Experiment gives TiO2 (I41/amd) a highest zone-centre phonon of 639 cm⁻¹ (anatase, powder, Raman). r2SCAN+rVV10 gives anatase TiO2 (remark: without LO-TO splitting) a highest-frequency Γ mode without LO–TO splitting of 636 1/cm.

Measurements on Pb7Bi4Se13 (C2/m) find an optical gap of 0.23 eV (at an unstated temperature, by diffuse reflectance). DD-r2SCANH predicts that monoclinic lead bismuth selenide (Pb7Bi4Se13) in #12 (on the r2SCAN+rVV10 structure) (remark: without spin–orbit coupling, which may invert its bands) has a calculated electronic band gap of 1.02 eV.